Calculated properties

r²SCAN gives GeSc3Y (space group I4/mmm, no. 139) a ΔEf of -0.44 eV/atom. G0W0 from r2SCAN gives SSn (space group Cmc21, no. 36) a smallest vertical quasi-particle gap at the G₀W₀ level with an r²SCAN reference of 1.66 eV and a smallest vertical gap minus band gap by single-shot GW on r2SCAN orbitals of 0.14 eV. Experimentally, SSn (α, orthorhombic) has a smallest direct gap of 1.3 eV. r²SCAN gives CsSmZnTe3 (space group Cmcm) (remark: 4f levels left out) a computed energy band gap of 1.74 eV. HSE06 predicts that Ba3O6Tm2 (space group R-3c, no. 167) (remark: 4f levels left out) has a computed energy band gap of 5.01 eV. r2SCAN+rVV10 predicts that KMnO2 (space group Pmmn, no. 59) has a largest site-resolved magnetic moment of 3.20 Bohr magnetons, a magnetization of 0.00 T and an E(lowest non-FM order) − E(FM) of -84.6 meV per magnetic atom. PBE predicts that ClCrS (space group I41md, no. 109) has a V/N of 20.4 Å³ per atom. r²SCAN gives As3CrLi2Mn3 (space group C2/m, no. 12) a largest site-resolved magnetic moment of 3.99 Bohr magnetons, a magnetization of 0.00 T and an E(lowest non-FM order) − E(FM) of -422 meV per magnetic atom. r²SCAN gives LiNiSn (space group Cmcm, no. 63) a density ρ of 6.33 g/cm3, a cohesive energy (E_coh) of 3.35 eV/atom and a DOS at the Fermi level of 0.468 per eV per atom. r²SCAN predicts that SrThAs2 (space group I41/amd) has a ΔEf of -1.58 eV/atom. r²SCAN predicts that bixbyite O3Sc2 has a density ρ of 3.85 g/cm3, an energy relative to competing phases of -898 meV atom⁻¹ and a cohesive energy (E_coh) of 7.17 eV/atom. As measured, it has a density of 3.86 g/cm³ (calculated theoretical (pore-free) density) and a cohesive energy of 7.07 eV per atom (heats of formation). r²SCAN predicts that GdAu (space group Pm-3m) has a V/N of 23.7 Å³ per atom. As measured, it has a volume of 23.35 Å³/atom (diffraction). r²SCAN gives Cu2F6Pb (space group C2, no. 5) a spin polarisation of the current along its most favourable direction of 0.0 %, a maximum altermagnetic spin splitting of 0.00 eV, an average altermagnetic (AM) splitting of opposite-spin bands of 0.000 eV and an energy by which the lowest altermagnetic ordering is favored over its best non-AM competitor of -24.2 meV per magnetic atom.